## rhombohedral Cr₂S₃
r2SCAN results
net spin moment: 0.00 μ_B/atom

## rhombohedral NaGeCl₃ [R3c, no. 161]
G0W0 with the Bethe-Salpeter equation (from r2SCAN) results
calculated optical gap E_opt from G_0W_0 plus the Bethe-Salpeter equation: 4.89 eV
G0W0-BSE energy of the first direct exciton: 4.93 eV
calculated excitonic binding energy entering the optical bandgap: 0.95 eV

## cubic Lu₃BiN [Pm3̄m, no. 221]
PBE results
cell volume per atom: 21.1 Å³ per atom

## orthorhombic CeNBr₃ [F222, no. 22]
r2SCAN results
mass per unit volume: 2.75 g/cm³
E_hull (compound itself excluded from the hull): 42 meV per atom
cohesive energy Ec: 4.28 eV/atom

## hexagonal YPdTl [P6̄2m, no. 189]
PBE results
net spin moment: 0.00 μ_B/atom

## NaCl-type CsF
DD-RSH-CAM with spin-orbit coupling results
calculated energy gap: 10.74 eV
expt.: band gap 9.9 eV (rocksalt)

## tetragonal Mg₂NiRh₅B₂ [P4/mbm, no. 127]
r2SCAN results
formation energy from the elements: -0.49 eV/atom

## tetragonal CsLiI₂ [P4/nmm, no. 129]
HSE06 results
formation energy from the elements: -1.52 eV/atom

## tetragonal CoNiSiP [P4/nmm, no. 129]
r2SCAN results
G: 110 GPa
Young's modulus: 277 GPa

## hexagonal Li₃BO₃ [P6₃/m, no. 176]
r2SCAN results
gravimetric O₂ uptake in the first step: 0.0 %
gravimetric CO₂ uptake in the first step: 55.3 %

## AgTaO2(TeO3) [C2/m]
r2SCAN results
calculated energy gap: 2.38 eV

## tetragonal UAsSe [P4/nmm, no. 129]
r2SCAN+rVV10 results
remark: the magnetic order is undecided
net spin moment: 0.88 μ_B/atom
expt.: saturation moment per atom 0.43 μB (4.2 K, spontaneous moment from easy-axis magnetisation)